Simulation summary

Co2NiLi3O6 [C2/m, monoclinic] by r2SCAN+U => magnetization 0.12 T
Pd3Co [Pmm2, orthorhombic] by r2SCAN => magnetization 0.62 T, spin polarization at EF -73 % [observed: Pd3Co (alloy, Fm-3m): saturation moment per atom = 0.85 μB (magnetic induction)]
USc2Rb3Se6 [C2/m, monoclinic] by r2SCAN+rVV10 => magnetization 0.10 T
RuNi4Mo [Cmcm, orthorhombic] by r2SCAN => magnetization 0.085 T, spin polarization at EF 23 %
Ag2RhY8 [C2/m, monoclinic] by r2SCAN => magnetization 0.037 T, spin polarization at EF 15 %
Tl2PbPuCl8 [P2/m] by r2SCAN+rVV10 => magnetization 0.13 T
NpKF6 [P-31c, trigonal] by r2SCAN+U => magnetization 0.15 T
CrMn2Tl3S6 [C2/m, monoclinic] by r2SCAN => magnetization 0.51 T, spin polarization at EF 98 %